Li1 Sb1 Se2 (R-3m, No. 166), neutral Sb vacancy defect, pure-element reservoirs, 28-atom supercell by TPSS → defect formation energy 1.76 eV
Mo3 S4 Te2, neutral Mo vacancy defect (next to 3 S and 3 Te) in a sheet, pure-element reservoirs, 27-atom supercell by LDA (remark: doubtful: it includes the strain energy of another functional's geometry) → defect formation energy 5.09 eV
S1 Se1 Ta1 (P3m1, No. 156), I-on-Se substitution (site 4 of 4), 1 out of 12 by LDA (remark: doubtful) → average DOS within approximately ±0.4 eV of the Fermi level 0.622 states/eV per atom
fcc elemental silver, (111) face, t_film = 16.8 Å by LDA → workfunction 4.93 eV [observed: work function 4.72 eV (fcc, (111) face, photoelectric measurement)]